Calculated properties

| crystal | symmetry | system | functional | remark | result | observed |
|---|---|---|---|---|---|---|
| ZnCdO2 | #31 | (100) slab, d_slab = 6.8 Å | DFT-PBEsol | - | mean nearest-neighbour distance 1.963 Å; height difference between the highest and lowest nuclei in the film 5.353 Å; shortest interatomic distance 1.876 Å | - |
| SnF2 | #92 | - | DFT-PBEsol | - | volume per atom 17.4 Å3/atom | SnF2 (P212121): volume 18.11 Å³/atom (diffraction) |
| GaInSSe | #164 | - | PBE+D3(BJ) | - | C33 40.03 GPa; C44 10.03 GPa; isotropic Poisson ratio (VRH) 0.260 | - |
| Li2RbH3 | #164 | cadmium replacing lithium, substituted fraction x = 1/8 | SCAN | doubtful: it includes the strain energy of another functional's geometry | ΔE_sub 2.16 eV | - |
| Ru2NbTi | #225 | molybdenum replacing titanium, with 25% molybdenum | DFT-PBE | doubtful | DOS within ~0.4 eV of EF 1.055 states/eV per atom | - |
| Ni | - | (001) slab, d_slab = 15.6 Å | DFT-PBEsol | - | workfunction 5.04 eV | work function 5.22 eV ((001) face) |
| VTiO4 | #65 | - | DFT-r2SCAN | - | DOS within ~0.2 eV of EF 0.440 states/eV per atom; spin polarization near the Fermi level 100 %; maximum local spin moment 0.845 Bohr magnetons | - |
| Ti2HfCN2 | P-3m1 | - | MACE-MPA-0 (machine-learned potential) | - | VRH shear modulus G 177.2 GPa; VRH Young's modulus 433.3 GPa; C11 503.9 GPa; C12 138.4 GPa; C13 153.7 GPa; C33 446.6 GPa | - |